Computed values

Crystal	Space group	Case	Method	Result	observed
Be2GeO4	I-42d, #122	temperature: 900, bands: hse06, carriers: electrons, doping: 19	r²SCAN's bands fitted to HSE06's (with spin-orbit coupling)	SOC-included HSE06 gap of the input bands 6.01 eV	-
calcium diiodide	Pnnm, #58	-	r²SCAN+rVV10	formation energy per atom -1.81 eV per atom	CaI2 (P-3m1): formation enthalpy -128.49 kcal/mol (298 K)
BaSi2	P6/mmm	-	DFT (r2SCAN)	calculated band gap 0.00 eV	BaSi2 (Pnma): band gap 1.24 eV (diffuse reflectance)
chalcopyrite CuBSe2	I-42d	temperature: 600, doping: 20	scattering in proportion to the density of states in r²SCAN with spin-orbit coupling	Seebeck coefficient α with DOS-proportional scattering at an n-type carrier density of 10²⁰ cm⁻³ and 600 K -69 μV/K; thermoelectric power for 10²⁰ holes/cm³ at 600 K in the DOS scattering model 92 μV/K	-